Calculated properties

rigid-ion Morse (force field) gives ordered BaZr0.5Ti0.5O3 (P4/mmm) an atomic volume of 13.8 Å3/atom.
PET-OMat-S (machine-learned potential) predicts that ordered PbS0.5Te0.5 (R-3m) has an atomic volume of 31.0 Å3/atom.
rigid-ion Morse (force field) predicts that ordered Mg0.5Zn0.5O (P3m1) (-1.5% (11-20) biaxial strain) has an atomic volume of 11.7 Å3/atom.
PBE+D3(BJ) gives TiSnTaS6 (P3m1) (+2% (0001) biaxial strain) an atomic volume of 20.3 Å3/atom.
PET-MAD-S 1.6 (machine-learned potential) predicts that ordered Cd0.5Zn0.5Te (P3m1) (-0.75% axial strain in the [11-20] direction) has an atomic volume of 31.7 Å3/atom.
Experiment gives BiCl3 (Pna21) a volume of 27.58 Å³/atom (diffraction). DFT (PBE) gives BiCl3 (bismuth chloride) (Pm-3m) an atomic volume of 40.0 Å3/atom.
DFT (r2SCAN) predicts that ordered Hg0.25Mg0.75S0.5Se0.5 (P3m1) has an atomic volume of 25.4 Å3/atom.
MACE-MPA-0 (machine-learned potential) predicts that AlVO4 (aluminum vanadate) (P-42_1m) has an atomic volume of 9.9 Å3/atom.
SevenNet-l3i5+D3(BJ) (machine-learned potential) gives ordered Cd0.2Zn0.8S (P3m1) (+2% (0001) biaxial strain) an atomic volume of 21.1 Å3/atom.
SevenNet-l3i5 (machine-learned potential) predicts that CuAu-ordered Ga0.5Al0.5N (-1% (110) biaxial strain) has an atomic volume of 11.1 Å3/atom.
Measurements on AlAs (F-43m) find a volume of 22.67 Å³/atom (diffraction). DFT (LDA) gives WZ aluminum arsenide an atomic volume of 22.3 Å3/atom.
In the lab, SrPbO3 (Pnma) shows a volume of 14.54 Å³/atom (diffraction). DFT (PBE) gives SrPbO3 (Pm-3m) an atomic volume of 15.8 Å3/atom.
revPBE+D3(BJ) predicts that ordered In0.5Al0.5P (P-4m2) has an atomic volume of 22.3 Å3/atom.
DFT (PBEsol) predicts that Pb2ZrTaO6 (P4/mmm) (at 8 GPa) has an atomic volume of 13.2 Å3/atom.
GFN1-xTB (tight binding) predicts that CoNiSi4 (C2/m) has an atomic volume of 14.2 Å3/atom.
Experimentally, TaTe4 (P4cc) has a volume of 28.89 Å³/atom (diffraction). DFT (PBEsol) gives TaTe4 (tantalum tetratelluride) (P4/mcc) an atomic volume of 28.8 Å3/atom.
PET-OMat-S (machine-learned potential) predicts that AcN (actinium nitride) (P6_3mc) (+1.5% (0001) biaxial strain) has an atomic volume of 25.3 Å3/atom.
DFT (r2SCAN) gives ordered Nb0.5Ta0.5C (P4/mmm) an atomic volume of 11.3 Å3/atom.
DFT (PBEsol) gives PbHgSeTe (P3m1) (remark: doubtful) an atomic volume of 35.8 Å3/atom.
DFT (PBE) gives ordered Sn0.25Si0.25Ge0.5 (R3m) an atomic volume of 25.8 Å3/atom.
PET-OMat-S (machine-learned potential) predicts that Ba2AlTaO6 (P4/mmm) (+1% biaxial strain in the (100) plane) has an atomic volume of 13.4 Å3/atom.
In experiments on unstrained SiS2 (Ibam), the volume is 24.96 Å³/atom (diffraction). PBE+D3(BJ) predicts that orthorhombic silicon disulfide (-1.5% axial strain in the [010] direction) has an atomic volume of 23.6 Å3/atom.
DFT (PBEsol) gives Nb2S5 (P2/m) (at 3 GPa) an atomic volume of 22.9 Å3/atom.
DFT (PBEsol) gives Cu2NiAg (R3m) an atomic volume of 12.5 Å3/atom.
DFT (PBEsol) gives FePtNi6 (P4/mmm) (+4.5% (001) biaxial strain) an atomic volume of 11.4 Å3/atom.
In experiments on K (Im-3m) at ambient pressure, the volume is 75.62 Å³/atom (diffraction). DFT (PBE) gives body-centered cubic potassium (at 2 GPa) an atomic volume of 54.1 Å3/atom.
PET-OMat-S (machine-learned potential) predicts that ordered In0.5Al0.5N (P3m1) (+1% (11-20) biaxial strain) has an atomic volume of 13.4 Å3/atom.
r2SCAN+D3(BJ)-ATM gives NbRu2IrO8 (Imm2) (at 5 GPa) an atomic volume of 10.6 Å3/atom.
PBE+D3(BJ) predicts that ordered MoS0.5Se1.5 (P-3m1) has an atomic volume of 19.1 Å3/atom.
PET-OMat-S (machine-learned potential) gives SrAlSn (P-6m2) an atomic volume of 29.9 Å3/atom.
DFT (PBEsol) gives Lu2AgTl (Fm-3m) (at 1.5 GPa) an atomic volume of 22.7 Å3/atom.
Experiment gives LaPd2In (P63/mmc) at ambient pressure a volume of 21.84 Å³/atom (293 K, diffraction). PET-OMat-S (machine-learned potential) gives LaPd2In (P6_3/mmc) (at 2 GPa) an atomic volume of 21.9 Å3/atom.